Simulation summary

perovskite EuO$_3$Ti (Pm$\bar{3}$m) by r2SCAN+rVV10 => shear modulus 117 GPa, Young's modulus 294 GPa [measured: Young's modulus = 280 GPa (from the resonant ultrasound elastic moduli of Li et al.)]
BaCu2O2 (I41/amd) by PBEsol => shear modulus 22 GPa, Young's modulus 61 GPa
Mo$_4$W$_3$ (I4/mmm) by r2SCAN => shear modulus 141 GPa, Young's modulus 365 GPa
SbScTe$_3$ (P2$_1$/m) by r2SCAN+rVV10 => shear modulus 18 GPa, Young's modulus 46 GPa
rock salt PbSe (Fm$\bar{3}$m) by r2SCAN+rVV10 => shear modulus 31 GPa, Young's modulus 77 GPa [measured: shear modulus = 25.9 GPa (clausthalite), Young's modulus = 64.3 GPa (polycrystal, resonant ultrasound spectroscopy)]
Cu$_3$Si$_2$Sr (C2/m) by r2SCAN => shear modulus 43 GPa, Young's modulus 110 GPa
zinc blende HgSe by r2SCAN+rVV10 => shear modulus 12 GPa, Young's modulus 35 GPa [measured: shear modulus = 14.8 GPa (isotropic average of measured elastic constants)]
ordered InAs$_{0.25}$P$_{0.75}$ (P$\bar{4}$3m) by r2SCAN => shear modulus 33 GPa, Young's modulus 84 GPa
Ag$_3$Pd (I4/mmm) by r2SCAN => shear modulus 35 GPa, Young's modulus 96 GPa
GeLa$_2$S (I4$_1$/amd) by r2SCAN => shear modulus 41 GPa, Young's modulus 101 GPa
Ir8As23P (Pm) by r2SCAN => shear modulus 98 GPa, Young's modulus 240 GPa
shandite Rh3Sn2S2 (R-3m) by r2SCAN+rVV10 => shear modulus 58 GPa, Young's modulus 151 GPa